crystal, space group, case, functional, remark, result, expt.
orthorhombic SnGeSi₄, "Imm2, #44", -, GLLB-SC, -, hole mass (harmonic mean over directions) 0.188 m_e, -
CaH4CdO4, P2/m, -, DFT-LDA, doubtful, hole mass (harmonic mean over directions) 1.180 m_e, -
Na6CuAgO4, R-3, -, DFT (PBE), doubtful, hole mass (harmonic mean over directions) 4.951 m_e, -
orthorhombic ScAlPb₄Nb₂O₁₂, "Amm2, #38", -, DFT (PBEsol), doubtful, hole mass (harmonic mean over directions) 0.513 m_e, -
rhombohedral Sr₂CaGa₃Ge₃H₃, "R3, #146", -, revPBE+D3(BJ), -, hole mass (harmonic mean over directions) 0.223 m_e; energy of mixing from CaGaGeH and SrGaGeH in the P3m1 structure 2.052 meV/atom, -
tetragonal Sb₂O₂BrI, "P4mm, #99", "two-dimensional structure, 2-layer slab", RPBE+D3, -, hole mass (harmonic mean over directions) 0.453 m_e, -
Zn4TeSe2S, P-42m, -, DFT (PBEsol), -, hole mass (harmonic mean over directions) 0.220 m_e; shear modulus (Hill average) 28.40 GPa; Young's modulus (Hill average) 74.16 GPa; highest zone-centre vibration of the computed cell 276.8 cm⁻¹; energy of mixing from Zn4Se3S and Zn4Te3S in the P-43m structure 13.52 meV/atom; Poisson's ratio (Hill average) 0.306, -
rhombohedral CrCl3, R-3, -, r2SCAN+rVV10, -, hole mass (harmonic mean over directions) 2.734 m_e; largest spin moment on one atom 2.953 μB, "ordered moment = 2.86 μB (single crystal, for Cr, 5.5 K, single-crystal neutron diffraction)"
orthorhombic ordered Sb₂S₁.₅Se₁.₅, "Pmn2₁, #31", -, DFT-LDA, -, hole mass (harmonic mean over directions) 0.877 m_e, -
rhombohedral K₂BiSbO₆, "R3, #146", -, DFT (PBEsol), doubtful, hole mass (harmonic mean over directions) 5.543 m_e, -
monoclinic ordered Sn₀.₅Ge₀.₅S₂, "P2/m, #10", -, DFT-LDA, doubtful, hole mass (harmonic mean over directions) 0.753 m_e, -
rhombohedral PbAs₂Se₂Te₂, "R-3m, #166", "two-dimensional structure, layer number N = 1", rVV10, -, hole mass (harmonic mean over directions) 0.209 m_e, -